Computed values

DFT-HSE06 run on Ag2CuAl (110) [P4mm], d_slab = 8.5 Å finished: calculated bandgap energy = 0.0 eV
r2SCANh run on BaCoSO [P21/m], Sr(Ba) center, substitution level 1/8 finished: calculated widest gap in the density of states around E_F = 2.724 eV, calculated HOMO-LUMO energy gap ΔE_HL = 2.724 eV, net spin magnetisation per cell = 0.000 Bohr magnetons, maximum atom-resolved spin moment = 2.418 Bohr magnetons [measured: undoped BaCoSO (Cmcm): band gap = 1.3 eV (single crystal, 295 K, optical conductivity from reflectance)]
DFT-PBEsol run on Mg4AgIn5, (110) thin film, ~9 Å thick, outermost In replaced by Ga (remark: doubtful: a label or description may not fit the structure that was computed) finished: distance from a substituted site to the nearest host atom in the film = 2.834 Å
DFT-HSE06 run on Y5Cu4Ga (110) [P4/mmm], d_slab = 9.7 Å finished: E_vac − E_F = 3.3 eV
DFT-PBEsol run on Fe2SN3 [Pm] finished: E_form = 0.0 eV atom⁻¹
PET-MAD-S 1.6 (machine-learned potential) run on La2IrRh2Hg [C2/m] finished: average volume per atom = 20 Å^3/atom
DFT-HSE06 run on CaMnRuGe2 [I-4m2], (100) surface, 6.0 Å film finished: calculated bandgap energy = 0.0 eV
HSE12s run on YbBr2 (110) [Pbcn], d_slab = 10.1 Å (remark: doubtful: it includes the strain energy of another functional's geometry) finished: specific surface energy = 0.2 J/m^2